Calculated properties

Crystal	Space group	Method	Computed energy band gap [eV]	measured
Ba1 Nb6 O21 Rb6 Sn1	R3	r²SCAN	2.90	-
Al9 F2 N1 O14	P-1	HSE	4.82	-
Br3 In1 Mg1	Pnma	r²SCAN+rVV10	2.06	-
I1 La1 O1	Imm2	r²SCAN+rVV10	3.64	I1 La1 O1 (P4/nmm): band gap 4.82 eV (powder, diffuse reflectance)